Simulation summary

- Ti2ZrN3 (space group P2/m, no. 10): PBEsol shortest distance from Ti to its first shell of neighbours 2.105 Å, longest distance from Ti to its first shell of neighbours 2.204 Å
- AlScO3 (space group I4/mcm, no. 140), P = 16 GPa: PBE calculated band gap 2.70 eV
- Ga5P4As (space group R3m): PBEsol lattice constant a 3.876 Å, lattice constant c 47.47 Å, density 4.414 g/cm³, mean distance to the nearest neighbour 2.361 Å
- CoZn3Br8, two-dimensional (2D) nanosheet: LDA largest spin moment on one atom 2.417 μB
- ReCoTa (space group P3m1, no. 156): PBE formation energy 0.06 eV/atom
- MgAgHgSn (space group F-43m): revPBE+D3(BJ) density of states within about 0.2 eV of the Fermi level 0.481 states/eV per atom, mean Fermi velocity 10.33 10⁵ m/s
- YAlO3 (space group P3m1, no. 156): SevenNet-0 (machine-learned potential) volume 12.8 Å³/atom; vs experiment: YAlO3 (P63/mmc): volume 12.34 Å³/atom (diffraction)
- MoWSe4, two-dimensional (2D) nanosheet, +2.4% uniaxial strain along the shortest lattice vector, other dimensions fixed: PET-OMat-S (machine-learned potential) energy relative to the unstrained cell 5.500 meV/atom, uniaxial stress, positive in tension 2.250 N/m